First-principles data

Crystal; Symmetry; System; Functional; Remark; Result; experiment
BAlAsSb; #156; -; r2SCAN+rVV10; -; cell volume per atom 21 Å³/atom; -
TaS2; -; 2D sheet, in-plane strain: +1.6%, biaxial; BLYP; without LO-TO splitting; highest Γ-point phonon frequency 341 cm⁻¹; -
SnGe2C; #156; -; vdW-DF; without LO-TO splitting; highest Γ-point phonon frequency 604 cm⁻¹; -
CdZn4O5; Cm; -; MACE-MPA-0 (machine-learned potential); -; incompressibility 117 GPa; -
TiCrN2; P4/mmm; -; r2SCAN; -; magnetic moment 0.6 μB/atom; -
AuCu2Sn; #187; -; rSCAN; doubtful: it includes the strain energy of another functional's geometry; enthalpy of formation 0.1 eV atom⁻¹; -
WZ InP; -; [11-20]–[1-100] shear strain: +2.25%; B3PW91; -; calculated minimum vertical band gap 1.417 eV; InP (P63mc): band gap 1.42 eV (nanostructure, 300 K, photoluminescence)
WPt; P4/mmm; -; PBE; -; lowest q = 0 optical phonon frequency ν_opt (minus sign if imaginary) 104.3 cm⁻¹; -